Computed values

Task: estimate the HSEsol result for PrLuSe3 (space group Cmcm).
Answer: formation energy -2.14 eV/atom

Task: estimate the LAK result for ZrSiO4 (space group I41/amd).
Answer: lattice parameter a 6.657 Å and lattice parameter c 6.016 Å
Experimentally, it has a = 6.604, c = 5.978 Å (powder XRD).

Q: What does r²SCANh give for Fe4O5 (space group Cmcm)?
A: The bulk elastic modulus is 209 GPa.
Experiment gives it a bulk modulus of 201 GPa (high-pressure Fe4O5, powder, 300 K, synchrotron XRD in diamond-anvil cell).

Task: estimate the revTPSS result for CsCl-type thallium(I) bromide.
Answer: lattice parameter a 3.960 Å
In the lab, it shows a = 3.99 Å (CsCl type).

Task: estimate the r²SCAN result for ruthenium diselenide (RuSe$_{2}$) (space group Pa$\bar{3}$, no. 205).
Answer: formation energy -0.53 eV/atom
In experiments on it, the formation enthalpy is -38.6 kcal/mol (298 K).

Task: estimate the LAK result for Fe2Ge3 (space group P-4c2).
Answer: lattice parameter a 5.722 Å and lattice parameter c 9.228 Å
As measured, it has a = 5.585, c = 8.94 Å.

Q: What does r²SCAN give for aluminum (Al)?
A: The lattice parameter a is 3.993 Å.
Experiment gives it a = 4.1 Å.

Q: What does BLYP give for C14 ScMn2 (space group P63/mmc) (remark: in its own antiferromagnetic order)?
A: The magnetic moment is 0.00 μ_B/atom.

Q: What does HSEsol give for mullite-type BiMn$_{2}$O$_{5}$?
A: The computed electronic band gap is 2.88 eV.
In experiments on it, the band gap is 1.2 eV (approximate value).

Q: What does r²SCAN0 give for LaVO4 (space group P21/c)?
A: The computed electronic band gap is 6.40 eV.
Measurements on it find an optical gap of 3.4 eV (roughly, from a Tauc plot that assumes an indirect gap, at room temperature, by diffuse reflectance, on a polycrystal).

Task: estimate the HSE06, corrected for spin-orbit coupling result for Pb$_{4}$V$_{2}$O$_{4}$(Se$_{2}$O$_{5}$)(SeO$_{3}$)$_{4}$ (space group Fdd2, no. 43).
Answer: formation energy -1.20 eV/atom

Task: estimate the PBEsol result for cadmium telluromolybdate (CdMoTeO$_{6}$) (space group P$\bar{4}$2$_{1}$m, no. 113).
Answer: computed E$_{g}$ (direct) 3.20 eV
Experimentally, it has a band gap of 3.59 eV (tetragonal).

Task: estimate the vdW-DF2 result for calcium tantalum oxynitride (CaTaO$_{2}$N) (space group Pmc2$_{1}$, no. 26).
Answer: formation energy -2.71 eV/atom

Q: What does B3LYP give for InSb$_{2}$S$_{4}$Cl (space group C2/m, no. 12)?
A: The lattice parameter a is 21.524 Å, the b is 3.917 Å, the lattice parameter c is 12.801 Å and the lattice angle β is 121.63 degrees.
Measurements on it find a = 19.877, b = 3.852, c = 11.484 Å (293 K, X-ray diffraction, on the paper's own axes).

Task: estimate the MS2 result for Mg$_{2}$Cu (space group Fddd, no. 70).
Answer: mean atomic volume 17.7 Å³/atom
Measurements on it find a volume of 18.22 Å³/atom (diffraction).

Q: What does optB86b-vdW give for Co3S4 (space group Fd-3m)?
A: The magnetic moment is 0.00 μ_B/atom.

Task: estimate the HSE06 result for bismuth thiophosphate (BiPS$_{4}$) (space group Ibca, no. 73) (at the r2SCAN+rVV10 geometry).
Answer: computed electronic band gap 2.30 eV

Q: What does revPBE+D3 give for Ca$_{3}$Fe$_{2}$Si$_{3}$O$_{12}$ garnet?
A: The formation energy is -2.56 eV/atom.
When it is measured, the formation enthalpy is -5778.1 kJ/mol, or -2.9943 eV/atom (andradite, 298.15 K).

Q: What does revPBE+D3 give for lithium metagermanate (Li$_{2}$GeO$_{3}$) (space group Cmc2$_{1}$, no. 36)?
A: The computed electronic band gap is 3.81 eV.
Experiment gives Li2GeO3 (Cmc21) an optical gap of 6.0 eV.

Task: estimate the BEEF-vdW result for potassium thioantimonate (K$_{3}$SbS$_{4}$) (space group Cmc2$_{1}$, no. 36).
Answer: computed E$_{g}$ (direct) 2.20 eV

Task: estimate the r²SCAN-L result for D022 niobium trialuminide (space group I4/mmm, no. 139).
Answer: mean atomic volume 15.7 Å³/atom

Q: What does vdW-DF-cx give for LaOs$_{2}$ (space group P6$_{3}$/mmc, no. 194)?
A: The spin moment at the Os site is 0.00 μB.

Task: estimate the PBE0 result for FeSb2O4 (space group P42/mbc) (remark: the highest of several in any direction).
Answer: longitudinal-optical (LO) phonon frequency at the Brillouin zone center 731 cm-1

Q: What does revTPSS give for Sc$_{5}$Ge$_{3}$ (space group P6$_{3}$/mcm, no. 193)?
A: The lattice parameter a is 7.906 Å and the lattice parameter c is 5.838 Å.
When it is measured, a = 7.94, c = 5.88 Å (hexagonal).